First-principles data

We ran DFT (r2SCAN) on LaBN<sub>2</sub> (P-1, #2) and found that its volume is 12.8 Å3/atom. In the lab, LaBN2 (P-1) shows a volume of 12.64 Å³/atom (diffraction).
We ran r2SCAN+U on Cu<sub>3</sub>Ba<sub>2</sub>O<sub>5</sub> (Cmmm, #65) and found that its net magnetic moment μ is 0.00 μB per atom.
We ran DFT (r2SCAN) on ZrLuBa<sub>2</sub>HO<sub>5</sub> (I4mm, #107) and found that its net magnetic moment μ is 0.00 μB per atom.
When Ga<sub>2</sub>Ba<sub>3</sub>C<sub>12</sub> (P-6m2, #187) is calculated with r2SCAN+rVV10, the ΔE<sub>f</sub> is -0.25 eV per atom.
When Ti2FeCo3Sn2 (Pn-3m) is calculated with DFT (r2SCAN), the ΔE<sub>f</sub> is -0.29 eV per atom.
When Al<sub>4</sub>Zn<sub>4</sub>Mg<sub>3</sub>Cu<sub>5</sub>LiSe<sub>16</sub> (P1, #1) is calculated with DFT (r2SCAN), the ΔE<sub>f</sub> is -0.88 eV per atom.
When Mg<sub>3</sub>TeSe<sub>2</sub> (Immm, #71) is calculated with r2SCAN+rVV10, the shear modulus is 42 GPa and the Young's modulus (Y) is 102 GPa.
We ran DFT (PBEsol) on Fe2GaTe (P63/mmc) and found that its volume is 21.7 Å3/atom.